r²SCAN predicts that KRbCs₂F₄ in P2/m, no. 10 has a lattice constant a of 7.029 Å, a lattice constant b of 4.058 Å, a lattice constant c of 7.059 Å, a density of 4.076 g/cm³, a mean distance to the nearest neighbour of 2.815 Å and a β of the conventional cell of 109.3 °.
r²SCAN gives roquesite (copper indium sulfide) (at a pressure of 4.5 GPa) a lattice constant a of 5.421 Å, a lattice constant c of 10.95 Å, a density of 5.004 g/cm³, a mean distance to the nearest neighbour of 2.312 Å, a shortest distance from Cu to its first shell of neighbours of 2.264 Å and a longest distance from Cu to its first shell of neighbours of 2.264 Å. Experimentally, CuInS2 (chalcopyrite, I-42d) at ambient pressure has a = 5.528, c = 11.08 Å (298 K) and a density of 4.71 g/cm³.
r²SCAN predicts that In2GaN3 in P-3m1 (at 15 GPa) has a lattice constant a of 3.127 Å, a lattice constant c of 7.694 Å, a density of 8.703 g/cm³, a mean distance to the nearest neighbour of 2.191 Å, a shortest distance from In to its first shell of neighbours of 2.250 Å and a longest distance from In to its first shell of neighbours of 2.265 Å.
r²SCAN gives AlGa₂BAs₄ in R3m, no. 160 a lattice constant a of 3.865 Å, a lattice constant c of 38.11 Å, a density of 4.819 g/cm³ and a mean distance to the nearest neighbour of 2.308 Å.
r²SCAN gives B2 RuV in Pm-3m, no. 221 a lattice constant a of 2.986 Å, a density of 9.479 g/cm³, a mean distance to the nearest neighbour of 2.586 Å, a shortest distance from V to its first shell of neighbours of 2.586 Å and a longest distance from V to its first shell of neighbours of 2.586 Å. As measured, RuV (Pm-3m) has a = 2.99 Å (diffraction).
r²SCAN gives MgKSb in P4/nmm, no. 129 a lattice constant a of 4.821 Å, a lattice constant c of 8.252 Å, a density of 3.207 g/cm³ and a mean distance to the nearest neighbour of 3.157 Å. When MgKSb (P4/nmm) is measured, a = 4.812, c = 8.202 Å (diffraction).
HSE gives Ba2SrPbPt2O6 in Cm (-1.6% biaxial strain in the (010) plane) a lattice constant a of 13.44 Å, a lattice constant b of 4.034 Å, a lattice constant c of 7.432 Å, a density of 9.057 g/cm³, a mean distance to the nearest neighbour of 2.193 Å and a shortest distance from O to its first shell of neighbours of 2.025 Å.
r²SCAN gives Zn₂PN₃ in Cmc2₁, no. 36 a lattice constant a of 9.329 Å, a lattice constant b of 5.448 Å, a lattice constant c of 4.931 Å, a density of 5.400 g/cm³ and a mean distance to the nearest neighbour of 1.756 Å. When it is measured, a = 9.378, b = 5.477, c = 4.924 Å (powder X-ray diffraction, on the paper's own axes).
r²SCAN gives AlHfC₂ in P4/mmm, no. 123 ([001] axis strained uniaxially by +1.2%) a lattice constant a of 3.192 Å, a lattice constant c of 4.510 Å, a density of 8.292 g/cm³, a mean distance to the nearest neighbour of 2.255 Å, a shortest distance from C to its first shell of neighbours of 2.255 Å and a longest distance from C to its first shell of neighbours of 2.257 Å.
r²SCAN gives Zn₂Cd₃S₅ in R3m, no. 160 a lattice constant a of 4.001 Å, a lattice constant c of 49.71 Å, a density of 4.542 g/cm³ and a mean distance to the nearest neighbour of 2.428 Å.
r²SCAN predicts that SrCaSb4 in P-1 (+0.5% biaxial strain in the (001) plane) has a lattice constant a of 6.494 Å, a lattice constant b of 6.511 Å, a lattice constant c of 9.272 Å, a density of 5.442 g/cm³, a mean distance to the nearest neighbour of 3.055 Å and a shortest distance from Ca to its first shell of neighbours of 3.332 Å.
GGA-PBEsol predicts that Ru2Si in Fm-3m (at 4 GPa) has a lattice constant a of 5.538 Å, a density of 9.003 g/cm³, a mean distance to the nearest neighbour of 2.398 Å, a shortest distance from Si to its first shell of neighbours of 2.398 Å, a longest distance from Si to its first shell of neighbours of 2.398 Å and a change in volume of -1.610 %. Experimentally, Ru2Si (orthorhombic, Pnma) at ambient pressure has a density of 9.75 g/cm³.
r²SCAN gives Cd₂MgAs₂ in P-3m1, no. 164 a lattice constant a of 4.300 Å, a lattice constant c of 6.961 Å, a density of 5.943 g/cm³ and a mean distance to the nearest neighbour of 2.747 Å.
r²SCAN gives rutile-type ruthenium dioxide a lattice constant a of 4.479 Å, a lattice constant c of 3.107 Å, a density of 7.088 g/cm³, a mean distance to the nearest neighbour of 1.934 Å, a shortest distance from O to its first shell of neighbours of 1.934 Å and a longest distance from O to its first shell of neighbours of 1.984 Å. In experiments on RuO2 (P42/mnm), a = 4.51, c = 3.11 Å (tetragonal) and the density is 7.1 g/cm³ (rutile).
r²SCAN predicts that Zr₂Hf in P6/mmm, no. 191 has a lattice constant a of 5.008 Å, a lattice constant c of 3.127 Å, a density of 8.823 g/cm³ and a mean distance to the nearest neighbour of 2.970 Å.
r²SCAN predicts that CdMg₃Te₄ in P-43m, no. 215 has a lattice constant a of 6.488 Å, a density of 4.231 g/cm³ and a mean distance to the nearest neighbour of 2.804 Å.
r²SCAN predicts that Ti4GaSiC2 in P-6m2 has a lattice constant a of 3.059 Å, a lattice constant c of 13.06 Å, a density of 4.915 g/cm³ and a mean distance to the nearest neighbour of 2.268 Å.
r²SCAN+D3(BJ) gives AlInS₃ in R3m, no. 160 (+0.75% (0001) biaxial strain) a lattice constant a of 3.771 Å, a lattice constant c of 26.73 Å, a density of 3.601 g/cm³, a mean distance to the nearest neighbour of 2.352 Å, a shortest distance from In to its first shell of neighbours of 2.524 Å and a longest distance from In to its first shell of neighbours of 2.711 Å.
r²SCAN gives Cd2SnO4 in Pbam (+2.25% uniaxial strain along [001]) a lattice constant a of 5.572 Å, a lattice constant b of 9.823 Å, a lattice constant c of 3.272 Å, a density of 7.558 g/cm³, a mean distance to the nearest neighbour of 2.130 Å and a shortest distance from O to its first shell of neighbours of 2.042 Å. When Cd2SnO4 (Pbam) is measured, a = 5.546, b = 9.888, c = 3.193 Å (diffraction, on the paper's own axes).
r²SCAN gives ReRbCl₆ in R-3, no. 148 a lattice constant a of 9.349 Å, a lattice constant c of 8.587 Å, a density of 3.713 g/cm³, a mean distance to the nearest neighbour of 2.467 Å, a shortest distance from Rb to its first shell of neighbours of 3.500 Å and a longest distance from Rb to its first shell of neighbours of 3.633 Å.
r²SCAN predicts that HfAuAl in F-43m has a lattice constant a of 6.237 Å, a density of 11.02 g/cm³ and a mean distance to the nearest neighbour of 2.701 Å.
r²SCAN predicts that AlIn₂P₂As in Cm, no. 8 has a lattice constant a of 13.65 Å, a lattice constant b of 4.108 Å, a lattice constant c of 5.825 Å, a density of 4.418 g/cm³, a mean distance to the nearest neighbour of 2.450 Å and a β of the conventional cell of 115.1 °.
r²SCAN gives zircon-type LuPO4 in I41/amd a lattice constant a of 6.796 Å, a lattice constant c of 5.955 Å, a density of 6.519 g/cm³, a mean distance to the nearest neighbour of 1.660 Å, a shortest distance from O to its first shell of neighbours of 1.540 Å and a longest distance from O to its first shell of neighbours of 1.540 Å. Experimentally, it has a = 6.792, c = 5.954 Å (zircon) and a density of 6.53 g/cm³.
HSE gives CdMgGe₂As₄ in I-4, no. 82 a lattice constant a of 5.974 Å, a lattice constant c of 11.21 Å, a density of 4.830 g/cm³, a mean distance to the nearest neighbour of 2.490 Å, a shortest distance from As to its first shell of neighbours of 2.441 Å and a longest distance from As to its first shell of neighbours of 2.656 Å.
r²SCAN predicts that AlIrHfMg in F-43m, no. 216 has a lattice constant a of 6.380 Å, a density of 10.79 g/cm³ and a mean distance to the nearest neighbour of 2.762 Å.
GGA-PBEsol predicts that rock-salt lanthanum monoselenide has a lattice constant a of 6.019 Å, a density of 6.636 g/cm³, a mean distance to the nearest neighbour of 3.010 Å and a mean distance from Se to its 6 nearest neighbours of 3.010 Å. Measurements on LaSe (Fm-3m) find a = 6.044 Å (diffraction).
r²SCAN gives WZ indium arsenide a lattice constant a of 4.310 Å, a lattice constant c of 7.083 Å, a density of 5.530 g/cm³, a mean distance to the nearest neighbour of 2.643 Å and a mean distance from In to its 4 nearest neighbours of 2.645 Å. When it is measured, a = 4.274 Å (wurtzite). When InAs (F-43m) is measured, the density is 5.67 g/cm³.
r²SCAN+D3(BJ) gives ReMoS₃Se in P3m1, no. 156 a lattice constant a of 3.171 Å, a lattice constant c of 12.52 Å, a density of 6.966 g/cm³ and a mean distance to the nearest neighbour of 2.414 Å.
r²SCAN gives AuKRbAs in Ama2, no. 40 a lattice constant a of 6.401 Å, a lattice constant b of 7.664 Å, a lattice constant c of 10.21 Å, a density of 5.256 g/cm³, a mean distance to the nearest neighbour of 2.974 Å and a shortest distance from Au to its first shell of neighbours of 2.504 Å.
r²SCAN predicts that GaIn₂Zr in I4/mmm, no. 139 has a lattice constant a of 4.106 Å, a lattice constant c of 9.786 Å, a density of 7.862 g/cm³ and a mean distance to the nearest neighbour of 2.903 Å.
r²SCAN predicts that Ga₂In₄P₃Sb₃ in Pmm2, no. 25 has a lattice constant a of 4.299 Å, a lattice constant b of 4.300 Å, a lattice constant c of 18.28 Å, a density of 5.195 g/cm³ and a mean distance to the nearest neighbour of 2.600 Å.
r²SCAN gives SnHf₄C₂As in P-6m2, no. 187 a lattice constant a of 3.386 Å, a lattice constant c of 13.37 Å, a density of 11.65 g/cm³ and a mean distance to the nearest neighbour of 2.449 Å.